Calculations on rutile-type zirconia (2 GPa) with rigid-ion Morse (force field) yield a V/N of 12.7 Å3/atom. Experiment gives ZrO2 (P21/c) at ambient pressure a volume of 11.88 Å³/atom (diffraction).
Calculations on magnesium orthosilicate (Fd-3m) with SevenNet-0 (machine-learned potential) yield a V/N of 9.7 Å3/atom. When it is measured, the volume is 9.36 Å³/atom (diffraction).
Calculations on LaLuAg2Cu2Zn6 (Imm2) (-0.8% biaxial strain in the (010) plane) with r2SCAN meta-GGA yield a V/N of 17.0 Å3/atom.
Calculations on NbMoW2 (P4/mmm) with HSE06 hybrid DFT yield a V/N of 16.1 Å3/atom.
With r2SCAN meta-GGA, we obtain for cadmium oxide (I4/m) (+2.4% [100] uniaxial strain) a V/N of 19.3 Å3/atom. As measured, unstrained CdO (Fm-3m) has a volume of 12.94 Å³/atom (diffraction).
With LAK, we obtain for Ag3VTe4 (P-43m) a V/N of 35.8 Å3/atom.
With DFT (PBEsol), we obtain for MgTaIrZn (F-43m) a V/N of 15.4 Å3/atom.
Calculations on YSbO3 (R3m) (1.5 GPa) with r2SCAN meta-GGA yield a V/N of 17.3 Å3/atom.
Calculations on ZrIn6 (Fm-3m) with HSE06 hybrid DFT yield a V/N of 25.0 Å3/atom.
Calculations on wurtzite indium antimonide (biaxial ε∥ = -4.5%, (0001) plane) with HSE06 hybrid DFT yield a V/N of 32.7 Å3/atom. Experiment gives unstrained InSb (F-43m) a volume of 33.85 Å³/atom (diffraction).
Calculations on Rb2Na2SeTe (P4mm) with r2SCAN meta-GGA yield a V/N of 34.2 Å3/atom.
Calculations on Ca6ZrSe8 (Fm-3m) (+2.4% biaxial strain in the (111) plane) with DFT (PBEsol) yield a V/N of 27.1 Å3/atom.
With HSE06 hybrid DFT, we obtain for Ti3Mo3AgAl (R3) a V/N of 15.8 Å3/atom.
Calculations on AcCuOTe (P4/nmm) with r2SCAN+D3(BJ)-ATM yield a V/N of 21.5 Å3/atom.
Calculations on Ta3Ga (P4/mmm) with PET-OMAD-S (machine-learned potential) yield a V/N of 17.0 Å3/atom.
With DFT-LDA, we obtain for V2In (I4/mmm) a V/N of 15.1 Å3/atom.
Calculations on Nb11Cu (Immm) with r2SCAN meta-GGA yield a V/N of 17.5 Å3/atom.
Calculations on V2Al (Cmcm) (+2% biaxial strain in the (010) plane) with HSE06 hybrid DFT yield a V/N of 13.9 Å3/atom.
Calculations on In5AlAs2Sb4 (P3m1) (biaxial ε∥ = -1%, (0001) plane) with MACE-MPA-0 (machine-learned potential) yield a V/N of 32.3 Å3/atom.
With DFT (PBEsol), we obtain for VRuCuAu (Pmmm) a V/N of 13.6 Å3/atom.
With r2SCAN meta-GGA, we obtain for SrZn2P (I-4m2) a V/N of 21.8 Å3/atom.
With PET-OMat-S (machine-learned potential), we obtain for InGa4AlNAs5 (Cm) a V/N of 22.2 Å3/atom.
With DFT (PBEsol), we obtain for LiCaCoH6 (F-43m) (+2% biaxial strain in the (110) plane) a V/N of 8.5 Å3/atom.
Calculations on Pt5In (P-62m) with r2SCAN meta-GGA yield a V/N of 16.0 Å3/atom.